Calculations on WRu2Co (space group P-6m2) with PBE yield a calculated density of 13.36 g/cc, an average nearest-neighbor distance ⟨dNN⟩ of 2.611 Å, a unit-cell edge length a of 2.740 Å, a unit-cell parameter c of 8.505 Å and an average distance from W to its 12 nearest neighbors of 2.735 Å. With PBE, we obtain for a two-dimensional crystal of platinum disulphide (bilayer, 180° twist, S on top of S) a theoretical energy gap of 1.35 eV. Calculations on CdMnO2 (space group P3m1) with MACE-MPA-0 (machine-learned potential) (remark: not the ground state) yield a C44 of 14.58 GPa and a maximum phonon frequency at Γ (simulation cell) of 431.8 1/cm. Calculations on a sheet of NbSe2 (two layers, turned 180°, Se over a hollow) with r²SCAN yield an average DOS within approximately ±0.2 eV of the Fermi level of 0.841 states/eV per atom. With SevenNet-l3i5 (machine-learned potential), we obtain for VTaC2 (space group R-3m) a formation enthalpy of -0.53 eV/atom. Calculations on SnGeSe2 (space group Cmc21) with PET-OMAD-S (machine-learned potential) yield a formation enthalpy of -0.33 eV/atom. With PET-MAD-S 1.6 (machine-learned potential), we obtain for SnGeC2 (space group P-4m2) an average volume per atom of 13.9 Å³ per atom. With PBEsol, we obtain for SrFeO2 (space group P4/mmm) a unit-cell edge length a of 3.842 Å, a unit-cell parameter c of 3.484 Å, a calculated density of 5.667 g/cc, an average nearest-neighbor distance ⟨dNN⟩ of 2.089 Å and an average distance from Sr to its 8 nearest neighbors of 2.593 Å. Experiment gives SrFeO2 (P4/mmm) a = 3.991, c = 3.475 Å (diffraction). With PBE+D3(BJ), we obtain for a two-dimensional crystal of Cd2AsI (bilayer, parallel stacking, I above a hollow site) (remark: doubtful) a VBM depth below vacuum of 4.17 eV. Calculations on a two-dimensional crystal of InGaSSe with PBEsol+D3 yield an electron affinity of 4.39 eV. Calculations on FeNiSeTe (space group P-6m2) (periodic 4/4 multilayer) with RPBE (remark: doubtful: it includes the strain energy of another functional's geometry) yield a formation enthalpy of -0.01 eV/atom. With MS2, we obtain for CsSnI2Br perovskite (space group P4/mmm) a theoretical energy gap of 0.26 eV. In experiments on CsSnI2Br (phase not stated), the optical gap is 1.37 eV (Tauc plot). Calculations on NaAlS2 (space group P3m1) with PBE (remark: doubtful) yield an orientationally averaged effective hole mass (harmonic average) of 0.958 mₑ. With MS2, we obtain for HfZrV2Si2Ge2 (space group Pmm2) (periodic 1/1 multilayer) a theoretical energy gap of 0.00 eV. With PW91, we obtain for ZnCdC2O6 (space group R-3) (periodic 1/1 multilayer) a CBM effective mass of 0.75 mₑ. With TPSS, we obtain for BaSrZrSnO6 (space group Pmmm) (periodic 1/1 multilayer) (remark: doubtful) a CBM effective mass of 0.41 mₑ. With PBEsol, we obtain for PtTeSe (space group P3m1) an average DOS within approximately ±0.4 eV of the Fermi level of 0.325 states/eV per atom. With PW91, we obtain for PdAuSn4Bi4 (space group P2221) (periodic 2/2 multilayer) an average DOS within approximately ±0.4 eV of the Fermi level of 0.475 states/eV per atom. With r²SCAN+rVV10, we obtain for a two-dimensional crystal of BiSbSTe2 (2L, parallel orientation, Te eclipsing Te) (remark: doubtful) a VBM depth below vacuum of 6.22 eV. With PBEsol, we obtain for FeW (space group Pm-3m) (1 + 1 superlattice) a formation enthalpy of 0.17 eV/atom. Calculations on a two-dimensional crystal of WSSe (parallel bilayer, Se-on-S stacking) with PBE+D3(BJ) (remark: doubtful) yield a VBM depth below vacuum of 5.77 eV. Calculations on Ta2SnPbS4 (space group P-3m1) (1 + 1 superlattice) with RPBE yield an average DOS within approximately ±0.4 eV of the Fermi level of 0.299 states/eV per atom. Calculations on Sc2AlGaN4 (space group Cm) (periodic 1/1 multilayer) with LDA yield a theoretical energy gap of 0.89 eV. Calculations on a sheet of InGaSe2 (two layers, turned 180°, Se over In) with LDA (remark: doubtful) yield an electron affinity of 5.11 eV.